[DFT (r2SCAN)] Mn2FeCo2 in I4/mmm: highest magnetic moment on any atom = 3.37 μ_B, saturation magnetic polarisation Js = 0.00 T, magnitude of the spin polarization at the Fermi level = 0.00 %, energy of the lowest non-ferromagnetic order relative to the ferromagnetic state = -92 meV per magnetic atom
[DFT (r2SCAN)] Ta2O3F3 in #59: highest magnetic moment on any atom = 0.16 μ_B, saturation magnetic polarisation Js = 0.00 T, magnitude of the spin polarization at the Fermi level = 0.00 %, energy of the lowest non-ferromagnetic order relative to the ferromagnetic state = -10.1 meV per magnetic atom
[DFT (r2SCAN)] VFeNi2B3 in #62: highest magnetic moment on any atom = 1.94 μ_B, saturation magnetic polarisation Js = 0.00 T, magnitude of the spin polarization at the Fermi level = 0.00 %, energy of the lowest non-ferromagnetic order relative to the ferromagnetic state = -15.3 meV per magnetic atom
[r2SCAN+U] CrMoO3 in #148: highest magnetic moment on any atom = 2.42 μ_B, saturation magnetic polarisation Js = 0.00 T, energy of the lowest non-ferromagnetic order relative to the ferromagnetic state = -171 meV per magnetic atom
[r2SCAN+U] Mg19CoO20 in #123: highest magnetic moment on any atom = 2.58 μ_B, saturation magnetic polarisation Js = 0.00 T, energy of the lowest non-ferromagnetic order relative to the ferromagnetic state = -61 meV per magnetic atom
[DFT (r2SCAN)] Fe3Ge in #221: highest magnetic moment on any atom = 2.73 μ_B, saturation magnetic polarisation Js = 1.85 T, magnitude of the spin polarization at the Fermi level = 19 %, energy of the lowest non-ferromagnetic order relative to the ferromagnetic state = 157 meV per magnetic atom [measured: ordered moment = 2.2 μB (for Fe, magnetization and Mossbauer spectroscopy), saturation moment per atom = 1.65 μB (cubic L1_2 (ε1), 0 K)]
[DFT (r2SCAN)] LaFeC2 in #38: highest magnetic moment on any atom = 1.98 μ_B, saturation magnetic polarisation Js = 0.00 T, magnitude of the spin polarization at the Fermi level = 0.00 %, energy of the lowest non-ferromagnetic order relative to the ferromagnetic state = -116 meV per magnetic atom
[DFT (r2SCAN)] Ce2O2Se in Pnnm: highest magnetic moment on any atom = 0.91 μ_B, saturation magnetic polarisation Js = 0.23 T, energy of the lowest non-ferromagnetic order relative to the ferromagnetic state = 3 meV per magnetic atom